Fe<sub>3</sub>Ge (Pm-3m) by r2SCAN meta-GGA => volume 12.3 Å³/atom; vs lab value: Fe3Ge (P63/mmc): volume = 12.21 Å³/atom (diffraction)